Crystal; Space group; System; Theory; Volume [Å3/atom]; experimental value
Ta6CN5; No. 10; under 6 GPa; PBEsol; 10; -
YSc2N3; No. 139; ε_biax = +2.4% in the (001) plane; PET-OMat-S (machine-learned potential); 13; -
zinc-blende InP; F-43m; -1% biaxial strain in the (001) plane; PET-OMat-S (machine-learned potential); 26; unstrained InP (F-43m): volume 25.27 Å³/atom (diffraction)
KFeSe2; No. 15; ε_biax = -0.75% in the (001) plane; PBEsol; 25; -
ZnTe; No. 63; -; LDA; 23; ZnTe (F-43m): volume 28.08 Å³/atom (diffraction)
SbOBr; No. 62; -; PET-OMat-S+D3(BJ) (machine-learned potential); 21; -
MgZnGe2O6; No. 146; -; SevenNet-l3i5 (machine-learned potential); 10; -
AuAg2CuIn12; No. 25; ε_biax = +0.8% in the (100) plane; PBEsol; 24; -
ZnSbBiO; No. 129; under 3 GPa; r²SCAN; 20; -
ordered Sn0.5Si0.5O2; No. 4; -; PBEsol; 15; -
ordered Zr0.5Ti0.5O2; No. 119; ε_biax = -2% in the (001) plane; MACE-MPA-0+D3(BJ) (machine-learned potential); 13; -
WTiO4; No. 65; +1% strain applied along the [001] axis; PBEsol; 11; -
Ge2SnTiO6; No. 123; -; MACE-MPA-0 (machine-learned potential); 13; -
LiPbI3; No. 221; -; PET-OMAD-S (machine-learned potential); 48; -
WMo3Se8; P-6m2; +0.5% biaxial strain in the (0001) plane; LDA; 20; -
ordered Sn0.25Si0.75O2; No. 42; under 1 GPa; WC; 20; -
K2S3; No. 36; ε_biax = +3% in the (001) plane; r²SCAN+D3(BJ)-ATM; 28; unstrained K2S3 (Cmc21): volume 27.08 Å³/atom (diffraction)
ZrS2; No. 141; -; PET-MAD-S 1.6 (machine-learned potential); 24; -
AuCuNiSn; No. 216; -; PET-OMat-S (machine-learned potential); 16; -
Al2Te3; P61; at 2 GPa; LDA; 29; -
Cd5Zn5S2Se8; No. 8; -; PET-MAD-S 1.6 (machine-learned potential); 25; -
Hf3SiO8; No. 12; ε_biax = +1% in the (010) plane; PBE; 12; -
YScN2; P4/mmm; -; RPBE; 14; -
Nb5N6; No. 193; ε_biax = +3% in the (11-20) plane; LDA; 11; unstrained Nb5N6 (P63/mcm): volume 11.02 Å³/atom (diffraction)
AuCo2BiO4; C2/m; -1% biaxial strain in the (001) plane; PBEsol; 12; -
W3O5Se4; No. 38; under 0.5 GPa; rev-vdW-DF2; 22; -
L12 AuPd3; -; -; PET-OMAD-S (machine-learned potential); 15; -
Si2SbAsTe5; P3m1; P3m1 order with 30% unlike pairs; rev-vdW-DF2; 28; -
Ga6P5As; No. 25; -; PBE; 21; -
LiI; No. 139; -; LDA; 30; LiI (Fm-3m): volume 27.00 Å³/atom (diffraction)
fluorite-type NiSi2; -; -; r²SCAN; 13; volume 13.17 Å³/atom (diffraction)
ordered Si0.5Ge0.5; No. 40; +1.6% strain applied along the [100] axis; GFN1-xTB (tight binding); 23; -